DFT results

copper antimonide (CuSb) in P63/mmc, (10-11)-oriented surface, slab: large | r²SCAN | r²SCAN adsorption energy of H 0.385 eV
Ag2HgSnTe2Se2 in P1, (101)-oriented surface | r2SCAN+rVV10 (remark: perhaps lowered by a distortion) | surface formation energy 0.3 J/m^2
magnesium molybdenum oxide (Mg4Mo2O9) in C2/c, (10-2)-oriented surface | r²SCAN | χ (semilocal DFT) 4.05 eV | semilocal IP 4.50 eV
scandium iridium tungsten oxide (Sc17Ir6WO36) in P1 | r²SCAN | bulk modulus 198 GPa
cesium arsenic bromide in P-3m1, neutral bromine-site vacancy (V_{Br}), Br-rich growth conditions | r2SCANh | formation energy 1.8 eV
TiTe3 in P21/m, (001) surface | rev-vdW-DF2 | work function 4.9 eV
SrAu5Zn intermetallic in Imm2 | r²SCAN | formation energy per atom -0.5 eV atom⁻¹
monoclinic Y2MoO6, lithium interstitial defect (Li_{i}) | the study of a defect (r2SCAN, against HSE06's band edges, with one trapped carrier's self-interaction removed) | formation energy of the defect with the Fermi level at mid-gap, under growth conditions that favour it 0.34 eV | mid-gap formation enthalpy ΔHf of the Li interstitial (Δμ_Li = 0 relative to the element) -1.77 eV
scandium titanium phosphide (ScTiP) in Pnma, (102)-oriented surface | r²SCAN | surface formation energy 1.7 J/m^2
aluminum iridium oxide (Al2IrO6) in P321 | a learned potential, on slabs that it relaxed and DFT didn't | Wulff-averaged surface energy from slabs optimized by a machine learning interatomic potential without DFT relaxation 1.428 J/m^2 | area fraction of the dominant facet family in the Wulff shape (MLIP-relaxed slabs, no DFT relaxation) 34 % | Wulff shape flatness (MLIP-relaxed slabs, no DFT relaxation) 1.4 | elongation of the equilibrium crystal shape from slabs relaxed with a machine-learned potential rather than DFT 1 | Wulff particle sphericity Ψ (surface slabs relaxed by a machine-learning force field, not DFT) 0.94
zinc nickel oxide (ZnNi2O4) in I41/a, (001)-oriented surface | r²SCAN | surface formation energy 1.3 J/m^2
LaAg2Bi2 intermetallic in Cmcm | r2SCAN+rVV10 | volume 26 Å3/atom
SiSe in C2/m | r2SCAN+rVV10 | crystal density 3.39 g cm⁻³ | E_hull (compound itself excluded from the hull) 99 meV atom⁻¹ | atomization energy per atom 4.04 eV atom⁻¹
MgGeI2Br2 in R-3m, (0001)-oriented surface | r2SCAN+rVV10 | χ (semilocal DFT) 4.20 eV | semilocal IP 6.54 eV
indium bismuth selenide (In2BiSe) in I41/amd | HSE06 with spin-orbit coupling | spin–orbit lowering of the HSE06 gap Eg 0.00 eV
Ni2O(PO4) in I41/amd | r2SCAN+U | crystal density 4.54 g cm⁻³ | E_hull (compound itself excluded from the hull) 33 meV atom⁻¹ | density of states at the Fermi energy 0.21 per eV per atom
Cr2Ni intermetallic in P42/mnm | r²SCAN | shear modulus G 96 GPa | Young's modulus of elasticity 228 GPa
M-neodymium tantalate | HSE (remark: 4f levels left out) | calculated bandgap energy 5.7 eV
SrMgPt intermetallic in Pnma | r²SCAN | bulk modulus 57 GPa
manganese palladium sulfide (Mn5PdS8) in F-43m | r²SCAN | crystal density 4.15 g cm⁻³ | E_hull (compound itself excluded from the hull) 36 meV atom⁻¹ | atomization energy per atom 3.98 eV atom⁻¹ | density of states at the Fermi energy 0.35 per eV per atom
LiMgIrGa intermetallic in F-43m | r²SCAN | crystal density 8.44 g cm⁻³ | E_hull (compound itself excluded from the hull) -25 meV atom⁻¹ | atomization energy per atom 3.82 eV atom⁻¹ | density of states at the Fermi energy 0.32 per eV per atom
chrome carbide in Pnma | r²SCAN | volume 9 Å3/atom [lab value: volume = 8.98 Å³/atom (diffraction)]
indium telluride (In3Te2) in R-3m | r²SCAN | magnetization M 0.0 μ_B/atom
strontium copper oxide (SrCu2O3) in Cmmm | r2SCAN+U | crystal density 5.50 g cm⁻³ | E_hull (compound itself excluded from the hull) 10 meV atom⁻¹